DFT results

TlCu₃S₂ [P6₃/mmc] by HSE06 -> computed band-gap energy 1.69 eV
LiAuCl₂ [I222] by HSE06 -> computed band-gap energy 3.55 eV
La2Hf4O11 [Cm] by r2SCAN -> computed band-gap energy 4.61 eV
strontium diiodide [P6₃/m] by HSE06 -> computed band-gap energy 5.01 eV
hexagonal Laves phase CaMg₂ by r2SCAN -> computed band-gap energy 0.00 eV
Cu₄TiSe₄ [P4̄3m] by HSE06 -> computed band-gap energy 2.13 eV [measured: smallest direct gap = 1.35 eV (cubic, Cu-disordered, powder, UV-Vis spectrophotometry)]
cesium bisulfide [P4/nmm] by HSE06 -> computed band-gap energy 4.04 eV
BaBiO₂Cl [P4/mmm] by HSE06 -> computed band-gap energy 2.21 eV [measured: BaBiO2Cl (Cmcm): band gap = 3.71 eV (powder, UV-vis diffuse reflectance)]
Cs₃GeF₇ [P4/mbm] by r2SCAN -> computed band-gap energy 5.66 eV
Cs₂PbZnF₆ [P4mm] by PBE0 -> computed band-gap energy 4.90 eV
cotunnite-type tin dichloride [Pnma] by HSE06 -> computed band-gap energy 3.91 eV [measured: band gap = 3.9 eV (300 K, diffuse reflectance)]
HgAuI₃ [P2₁], treated as non-magnetic by r2SCAN+rVV10 -> computed band-gap energy 1.71 eV
Sr2MgP2 [P21/c] by DD-r2SCANH with spin-orbit coupling -> computed band-gap energy 2.78 eV
La₂Fe₂P₂N [C2/m] by r2SCAN -> computed band-gap energy 0.00 eV
cadmium pyrosulfate [C2] by HSE06 -> computed band-gap energy 6.11 eV
Sr₂CaSnSe₄ [Cm], start: r²SCAN by GW (G₀W₀@r2SCAN) -> computed band-gap energy 1.51 eV
K₂AgF₆ [I4/mmm] by r2SCAN -> computed band-gap energy 0.47 eV
Sn₂Ge₅Te₂I₁₀ [P3̄m1] by r2SCAN+rVV10 -> computed band-gap energy 0.52 eV
CsAlTeS [Ima2] by HSEsol -> computed band-gap energy 3.43 eV
K₂NbVCl₆ [P3̄m1] by HSE06 -> computed band-gap energy 2.65 eV
BaCd₂CoO₅ [I4/mcm] by r2SCAN -> computed band-gap energy 0.64 eV
Au3SBr [R3m] by vdW-DF3-opt2 -> computed band-gap energy 1.83 eV
Sr₂ZrTiO₆ [Fm3̄m] by an optimally tuned hybrid with spin-orbit coupling -> computed band-gap energy 4.51 eV
Ar₄CsKSe [P6̄m2] by r2SCAN -> computed band-gap energy 2.17 eV
WMoPt₂ [Pmm2], treated as non-magnetic by r2SCAN -> computed band-gap energy 0.00 eV
Hf4TaNb3O18 [P1] by HSE06 -> computed band-gap energy 4.37 eV
dicalcium ferrite [Pmc2₁] by r2SCAN+U -> computed band-gap energy 2.26 eV
Fr₂AgTaSe₄ [C2] by HSE06 -> computed band-gap energy 2.83 eV
Lu4B2O9 [P21/c] by HSE06 -> computed band-gap energy 6.53 eV
Eu₂IF₃ [P6₃/mmc] by r2SCAN+rVV10 -> computed band-gap energy 1.53 eV
In2TeS [R3m] by HSE06 -> computed band-gap energy 1.15 eV
SrMgSbF [P4/nmm] by DD-r2SCANH with spin-orbit coupling -> computed band-gap energy 1.99 eV